DFT (r2SCAN) run on Pb2AgAs3 (Cc), with the lattice vectors of AgGe2As3 finished: density of states within about 0.4 eV of the Fermi energy = 0.431 states/eV per atom
r2SCAN+D3(BJ) run on C8O4S2 (Pca21) finished: lattice constant a = 13.96 angstrom, unit cell dimension b = 5.987 angstrom, lattice parameter c = 9.450 angstrom, theoretical density = 1.885 g/cm^3, mean nearest-neighbor separation = 1.323 angstrom [experiment: a = 14.136, b = 5.998, c = 9.688 Å (diffraction, on the paper's own axes)]
DFT (PBEsol) run on Mg2Y2O5 (P63/mmc) finished: V/N = 14.0 Å³/atom
hybrid DFT (HSE06) run on ordered Pb2Cu2Te0.5S0.5Se2 (P-1), +2.4% (100) biaxial strain, out-of-plane dimension fixed finished: calculated direct band gap = 0.921 eV
DFT (r2SCAN) run on Zr6CN5 (C2/m), ε = +2% along [010], all other strain components zero finished: mean nearest-neighbor separation = 2.296 angstrom, distance from zirconium to the closest atom in its first coordination shell = 2.273 angstrom, longest Zr bond length in the first coordination shell = 2.363 angstrom
optB86b-vdW run on Cu4AgTa (F-43m) finished: formation energy = 0.11 eV atom⁻¹
DFT-LDA run on Ni5Ti (Cmmm), -0.75% (001) biaxial strain finished: density of states within about 0.2 eV of the Fermi energy = 1.001 states/eV per atom
rVV10 run on C20H13Br2P (P-1) finished: calculated bandgap energy = 2.78 eV
SevenNet-0 (machine-learned potential) run on Co2Ru2NiAg (Amm2) finished: V/N = 13.4 Å³/atom
HSE06+D3(BJ) run on C3H6Cl6Si3 (P-1), at 0.5 GPa finished: calculated bandgap energy = 6.59 eV
DFT (PBEsol) run on Ga2Si2P3Br3, 2D sheet (remark: doubtful) finished: ionization potential = 5.95 eV
DFT (PBEsol) run on LiAgBaSe2 (Cmme) finished: Debye temperature from elastic constants = 217.5 K
DFT (PBEsol) run on cotunnite-type CdF2, +2% (010) biaxial strain finished: electron band mass = 0.33 m_e [experiment: unstrained CdF2 (Fm-3m): electron mass 0.4 m_e]
DFT (r2SCAN) run on Bi8PdZnRh2 (Pmmm) finished: V/N = 26.1 Å³/atom
DFT (r2SCAN) run on TaMo2 (Fd-3m) finished: Hill-averaged Poisson ratio = 0.390, polycrystalline P-wave velocity = 5.154 km s⁻¹, transverse acoustic velocity vT in polycrystalline form = 2.188 km s⁻¹, Debye temperature from elastic constants = 286.8 K
r2SCAN+D3(BJ) run on ordered SnS0.5Se1.5 (P3m1) finished: V/N = 24.4 Å³/atom